Calculated properties

Formula	Space group	Functional	Volume per atom [Å^3/atom]	lab value
rock-salt rubidium fluoride	-	DFT-PBEsol	22.1	volume 22.43 Å³/atom (diffraction)
LuCd4O(BO3)3	Cm	DFT-PBE	12.2	volume 11.77 Å³/atom (293 K, diffraction)